{"formula": "orthorhombic perovskite KNbO₃", "experiment": "electronic permittivity = 4.5 (single crystal, at 1060 nm, square of refractive index at 1.06 um)", "xc": "LDA", "mean electronic relative permittivity": 5.574}
{"formula": "hexagonal SiGe", "sg": "P6̄m2", "xc": "r2SCAN", "remark": "doubtful", "mean electronic relative permittivity": 12.77}
{"formula": "trigonal TiSnS₄", "sg": "P3m1", "xc": "PBE+D3(BJ)", "remark": "doubtful", "mean electronic relative permittivity": 13.29, "long-wavelength refractive index (mean over directions)": 3.646}
{"formula": "tetragonal Au₂WS₄", "sg": "P4̄2m", "case": "[110] axis strained uniaxially by -3%", "xc": "PBE+D3(BJ)", "remark": "doubtful", "mean electronic relative permittivity": 7.313, "long-wavelength refractive index (mean over directions)": 2.704}
{"formula": "trigonal HgZn₃S₄", "sg": "P3m1", "case": "+0.75% biaxial strain parallel to (0001)", "xc": "PBE", "remark": "doubtful", "mean electronic relative permittivity": 6.873, "long-wavelength refractive index (mean over directions)": 2.622}
{"formula": "trigonal ZnSiN₂", "sg": "P3m1", "experiment": "ZnSiN2 (Pna21): refractive index = 2.18 (film, at 676.4 nm, in the basal plane, TM guided mode, assumed to be n_y)", "xc": "LDA", "remark": "doubtful", "mean electronic relative permittivity": 5.671, "long-wavelength refractive index (mean over directions)": 2.381}
{"formula": "InAlN2", "sg": "P3m1", "case": "+0.5% uniaxial strain along [0001]", "xc": "PBEsol", "remark": "doubtful", "mean electronic relative permittivity": 6.453}
{"formula": "K3OCl", "sg": "Pm-3m", "xc": "PBEsol+D3(BJ)", "remark": "doubtful", "mean electronic relative permittivity": 2.812, "long-wavelength refractive index (mean over directions)": 1.677}
{"formula": "cubic Ba₂ZrPbO₆", "sg": "Fm3̄m", "case": "under an applied pressure of 5 GPa", "xc": "PBE", "mean electronic relative permittivity": 5.172, "long-wavelength refractive index (mean over directions)": 2.274, "birefringence (extraordinary less ordinary index)": 0.000}
{"formula": "rhombohedral In₃AlP₄", "sg": "R3m", "case": "+2% (0001) biaxial strain, out-of-plane dimension fixed", "xc": "PBEsol", "remark": "doubtful", "mean electronic relative permittivity": 11.01, "long-wavelength refractive index (mean over directions)": 3.318}
{"formula": "CaF2", "sg": "Fm-3m", "case": "+2% uniaxial strain along [001]", "experiment": "unstrained CaF2 (Fm-3m): electronic permittivity = 2.06", "xc": "PBE+D2", "mean electronic relative permittivity": 2.278}
{"formula": "trigonal InAl₃N₄", "sg": "P3m1", "case": "under an applied pressure of 8 GPa", "xc": "PBE", "mean electronic relative permittivity": 5.188}
{"formula": "trigonal MgCdZnTe₃", "sg": "P3m1", "xc": "PBEsol", "remark": "doubtful", "mean electronic relative permittivity": 7.956, "long-wavelength refractive index (mean over directions)": 2.821}
{"formula": "zinc-blende CdS", "sg": "F-43m", "experiment": "electronic permittivity = 5.27 (zincblende), refractive index = 2.5 (hawleyite, at 589 nm)", "xc": "PBEsol", "remark": "doubtful", "mean electronic relative permittivity": 6.582, "long-wavelength refractive index (mean over directions)": 2.566}
{"formula": "tetragonal perovskite PbTiO₃", "case": "+2% biaxial strain parallel to (001)", "experiment": "unstrained PbTiO3 (P4mm): electronic permittivity = 7 (300 K), refractive index = 2.668 (ceramic, at 633 nm, 300 K, ellipsometry)", "xc": "PBEsol", "mean electronic relative permittivity": 7.523, "long-wavelength refractive index (mean over directions)": 2.743}
{"formula": "tetragonal BaTiO₃", "sg": "P4mm", "experiment": "electronic permittivity = 5.3 (tetragonal perovskite, single crystal, ellipsometry), refractive index = 2.4 (perovskite), size of the birefringence = 0.097 (single crystal, at 450 nm)", "xc": "PBEsol", "mean electronic relative permittivity": 5.876, "long-wavelength refractive index (mean over directions)": 2.424, "birefringence (extraordinary less ordinary index)": -0.216}
{"formula": "B2 LiCl", "experiment": "LiCl (Fm-3m): electronic permittivity = 2.68, refractive index = 1.662 (at 589.3 nm, immersion method)", "xc": "PBE+D3", "mean electronic relative permittivity": 3.103, "long-wavelength refractive index (mean over directions)": 1.762, "birefringence (extraordinary less ordinary index)": 0.000}
{"formula": "Al4PAs3", "sg": "P-43m", "case": "+2% uniaxial strain along [001]", "xc": "PBEsol", "remark": "doubtful", "mean electronic relative permittivity": 9.277, "long-wavelength refractive index (mean over directions)": 3.046}
{"formula": "rock-salt PbTe", "sg": "Fm-3m", "experiment": "electronic permittivity = 32.8, refractive index = 5.48 (at 18520 nm)", "xc": "PBE", "remark": "doubtful", "mean electronic relative permittivity": 26.95, "long-wavelength refractive index (mean over directions)": 5.191}
{"formula": "AlSb", "sg": "F-43m", "experiment": "electronic permittivity = 10.24 (zincblende, from refractive index)", "xc": "PBE+D3(BJ)", "mean electronic relative permittivity": 11.74}
{"formula": "RbCdBr3", "sg": "P63/mmc", "xc": "PBEsol", "mean electronic relative permittivity": 3.476, "long-wavelength refractive index (mean over directions)": 1.865, "birefringence (extraordinary less ordinary index)": 0.038}
{"formula": "3C-SiC", "case": "under an applied pressure of 2.5 GPa", "experiment": "SiC (3C, F-43m) at ambient pressure: electronic permittivity = 6.38 (infrared transmission); SiC (3C, zincblende, F-43m) at ambient pressure: refractive index = 2.7 (298 K); SiC (phase not stated) at ambient pressure: size of the birefringence = 0.043 (visible)", "xc": "PW91", "mean electronic relative permittivity": 6.932, "long-wavelength refractive index (mean over directions)": 2.633, "birefringence (extraordinary less ordinary index)": 0.000}
{"formula": "wurtzite ZnO", "case": "+4.5% [112̄0]/[0001] shear strain", "experiment": "unstrained ZnO (P63mc): electronic permittivity = 3.7 (optical frequencies)", "xc": "LDA", "remark": "doubtful", "mean electronic relative permittivity": 5.302}
{"formula": "PbFCl-type LaSF", "xc": "PBE+D3", "mean electronic relative permittivity": 5.686}
{"formula": "rock-salt SrSe", "experiment": "electronic permittivity = 4.33 (rock salt (B1)), refractive index = 2.22 (at 589 nm)", "xc": "PBE", "mean electronic relative permittivity": 5.183, "long-wavelength refractive index (mean over directions)": 2.277, "birefringence (extraordinary less ordinary index)": 0.000}
{"formula": "3C-AlN", "experiment": "electronic permittivity = 4.2 (zinc blende); AlN (phase not stated): refractive index = 2.2 (visible light)", "xc": "PBE", "mean electronic relative permittivity": 4.635, "long-wavelength refractive index (mean over directions)": 2.153, "birefringence (extraordinary less ordinary index)": 0.000}
{"formula": "B2NP", "sg": "P3m1", "xc": "PBE", "remark": "doubtful", "mean electronic relative permittivity": 8.062}
{"formula": "trigonal Al₃As₂Sb", "sg": "P3m1", "xc": "PBEsol", "remark": "doubtful", "mean electronic relative permittivity": 10.53, "long-wavelength refractive index (mean over directions)": 3.245}
{"formula": "cubic CsBr", "sg": "Fm3̄m", "case": "keeping the CsCl lattice", "experiment": "unstrained CsBr (Pm-3m): electronic permittivity = 2.78, refractive index = 1.709 (at 500 nm, 300 K)", "xc": "PBE+D3(BJ)", "mean electronic relative permittivity": 2.778, "long-wavelength refractive index (mean over directions)": 1.667, "birefringence (extraordinary less ordinary index)": 0.000}
{"formula": "trigonal InGa₃Al₂P₆", "sg": "P3m1", "xc": "PBEsol", "remark": "doubtful", "mean electronic relative permittivity": 9.812, "long-wavelength refractive index (mean over directions)": 3.132}
{"formula": "cubic MgH₂", "sg": "Pa3̄", "experiment": "MgH2 (P42/mnm): refractive index = 1.96 (at 589 nm, greatest principal value)", "xc": "LDA", "mean electronic relative permittivity": 4.885, "long-wavelength refractive index (mean over directions)": 2.210, "birefringence (extraordinary less ordinary index)": 0.000}
{"formula": "orthorhombic Sc₃InN₄", "sg": "Pmmm", "xc": "PBE", "remark": "doubtful", "mean electronic relative permittivity": 10.46, "long-wavelength refractive index (mean over directions)": 3.234}